Computed values

We ran r2SCAN on Sn3Se4 [Pbam] and found that its E_f is -0.42 eV/atom.
We ran PBEsol on YSc2Rh [Pnma] and found that its atomic volume is 22.4 A^3/atom.
We ran Boltzmann equation in the hybrid HSE06, with Hg's mass set to 65 on Cu2HgSiTe3Se [Cm] (temperature: 300, mass of: Hg, mass: 65.0) and found that its average lattice thermal conductivity at room temperature from the Boltzmann transport equation (HSE06, mass of one element changed) is 2.56 W m⁻¹ K⁻¹, its largest principal value of the HSE06 BTE lattice thermal conductivity tensor at room temperature after mass substitution on one element is 2.90 W m⁻¹ K⁻¹, its smallest eigenvalue of κ_lat (HSE06, phonon BTE, T = 300 K, one element's mass altered) is 2.32 W m⁻¹ K⁻¹, its HSE06 BTE anisotropy factor of κ_lat (max/min over directions) at room temperature with the mass of one atomic species changed is 1.25, its directionally averaged lattice thermal conductivity of the isotopically pure crystal at room temperature from the Boltzmann transport equation using HSE06, with an altered atomic mass for one element is 2.57 W m⁻¹ K⁻¹ and its mean relative phonon linewidth at room temperature (BTE, HSE06, one element's mass changed) is 2.92 %.
When AgZn2InTe4 [I-4] is calculated with HSE06, the calculated smallest direct gap is 1.29 eV, the D_calc is 5.71 g/cm3 and the decomposition energy (negative if stable) is 9 meV per atom.
We ran r2SCAN on HfMoO4 [C2/m] and found that its atomic volume is 11.4 A^3/atom.
We ran G0W0@r²SCAN on SrCdBi2 [I4/mmm] and found that its reduction in band dispersion at EF by G₀W₀ corrections to r²SCAN is -4 %, its occupied quasiparticle bandwidth from one-shot GW on r2SCAN is 5.32 eV and its Fermi-level renormalisation factor Z from single-shot GW on r²SCAN is 0.715.
We ran PBEsol on Sc2Ni12P7 [P-6] and found that its bulk modulus B0 is 204 GPa.
When double perovskite calcium magnesium tungstate is calculated with r²SCAN+rVV10, the magnetic moment per atom is 0.00 μB/atom.
We ran strained cells' stresses (r²SCAN+rVV10) on SrSn3Te4 [R-3m] (temperature: 600, bands: hse06, carriers: holes, doping: 19) and found that its P-wave modulus (AMSET input) is 80 GPa.
When Cu2GaBSe4 [I-4] is calculated with Boltzmann equation in r²SCAN, the anisotropy factor κ_lat(max)/κ_lat(min) at room temperature from the BTE with the r2SCAN meta-GGA is 1.10, the lowest directional κL at room temperature (r2SCAN, phonon BTE) is 5.19 W m⁻¹ K⁻¹, the mean fractional phonon linewidth ⟨Γ/ω⟩ at room temperature from r²SCAN is 1.9 % and the κl,avg (300 K, phonon BTE, r2SCAN) is 5.36 W m⁻¹ K⁻¹.
We ran r²SCAN+rVV10 on rubidium tetrafluoroaluminate [P4/mbm] and found that its atomic volume is 13.4 A^3/atom. Experimentally, RbAlF4 (P4/mbm) has a volume of 13.75 Å³/atom (diffraction).
When the (112) facet of Ir2ZrSi [Cmcm] is calculated with r2SCAN, the E_surf is 2.02 J m⁻².